{"compound": "orthorhombic LiMgN(0 0 1) surface", "system": "12.5-Å-thick slab", "method": "HSE06@PBE", "computed bandgap energy [eV]": 1.33, "experiment": "bulk LiMgN (alloy, Fm-3m): band gap 3.2 eV (photoacoustic spectroscopy)"}
{"compound": "SC16 GaAs(0 0 1) surface", "system": "10.6-Å-thick slab", "method": "SCAN", "remark": "doubtful: it includes the strain energy of another functional's geometry", "E_surf [J m⁻²]": 0.55, "experiment": "GaAs (zinc-blende, F-43m): surface energy 0.86 J/m² ((110) face)"}
{"compound": "Zr2TiN3", "space_group": "I4/mmm, no. 139", "system": "neutral titanium monovacancy, 30 atoms per supercell", "method": "r2SCAN meta-GGA", "mean outward relaxation of the nearest neighbours around the defect [angstrom]": 0.117, "displacement d_max of the most displaced host atom [angstrom]": 0.153}
{"compound": "HfSTe", "space_group": "P3m1", "system": "sheet, 1 layer", "method": "DFT-LDA", "WF [eV]": 5.06}
{"compound": "zinc-blende AlAs", "space_group": "F-43m", "method": "DFT (PBE)", "highest Γ-point phonon frequency of the simulation cell [cm^-1]": 375.9}
{"compound": "ordered Ta0.6Nb0.4C", "space_group": "Immm, no. 71", "method": "DFT-LDA", "remark": "doubtful", "mean density of states in a window of roughly ±0.4 eV centred on E_F [states/eV per atom]": 0.327}
{"compound": "2H-VS2", "system": "sheet, 1-layer", "method": "PBE+D3(BJ)", "ionization potential (IP) [eV]": 5.94}
{"compound": "Na4Li2CdCl8", "space_group": "I4/mmm, no. 139", "method": "SevenNet-0+D3(BJ) (machine-learned potential)", "mean atomic volume [Å³/atom]": 21.5}